Calculated properties

* GaBNAs (P-6m2, no. 187), (0001) biaxial strain, ε = -2%: r2SCAN+D3(BJ) calculated band gap 0.28 eV
* ordered PdAl0.5Ga0.5 (P4/mmm, no. 123): HSE12 calculated band gap 0.00 eV
* KNbTe2 (P6_3/mmc, no. 194): DD-r2SCANH calculated band gap 1.06 eV
* RbBeAs (P-6m2, no. 187): revPBE0 calculated band gap 2.30 eV
* Rb2ZnGeTe4 (I-42m, no. 121): HSE06 calculated band gap 1.38 eV
* Hf2PbSiO8 (Cmm2, no. 35): mBJ calculated band gap 2.43 eV
* TiMnCoSn (F-43m, no. 216): HSE12 calculated band gap 1.37 eV
* YAlWO6 (P312, no. 149): r2SCAN calculated band gap 3.49 eV
* ZnGa2GeN4 (Pmm2, no. 25), fixed ZnGa2SnN4 cell: HSE06 calculated band gap 1.35 eV [observed: unstrained ZnGa2GeN4 (alloy, P63mc): band gap 3.02 eV]
* Y2Co2RhSn (C2/m, no. 12), fixed Y2Co2RhGe cell: HSE06 calculated band gap 0.00 eV
* FrYTe2 (P6_3/mmc, no. 194), fixed FrScTe2 cell: HSE12s calculated band gap 1.66 eV
* γ-CuBr (F-43m, no. 216): HSE06 calculated band gap 2.13 eV [observed: band gap 3.1 eV (zincblende)]
* YPd2Al3 (P6/mmm, no. 191), (10-10) biaxial strain, ε = +1.5%: HISS calculated band gap 0.00 eV
* Rh2O3(II)-type In2O3, (010) biaxial strain, ε = -3%: PBE0-1/3 calculated band gap 4.26 eV [observed: unstrained In2O3 (cubic, Ia-3): band gap 2.8 eV (direct)]
* dehydroxylated pyrophyllite (Al2Si4O11) (P-1, no. 2): DD-r2SCANH calculated band gap 8.81 eV
* Rb2LiAlF6 (Fm-3m, no. 225): HSE12 calculated band gap 10.61 eV
* NbZr2 (P6/mmm, no. 191): HSE06 calculated band gap 0.00 eV
* YHSe2 (Pmn2_1, no. 31): optB88-vdW calculated band gap 1.53 eV
* Ca2Au2SeTeF2 (P4mm): HISS calculated band gap 1.33 eV
* PtCu2 (C2/m, no. 12): HSE06 calculated band gap 0.00 eV
* PbBi2S4 (R-3m, no. 166): M05 calculated band gap 2.27 eV
* HfTiSi2O8 (C222), -2.25% uniaxial strain along [010]: HSE06 calculated band gap 4.05 eV
* BiGaO3 (Cm), at 3 GPa: HISS calculated band gap 3.77 eV
* BaLiP (P6_3/mmc, no. 194): SCAN0 calculated band gap 2.49 eV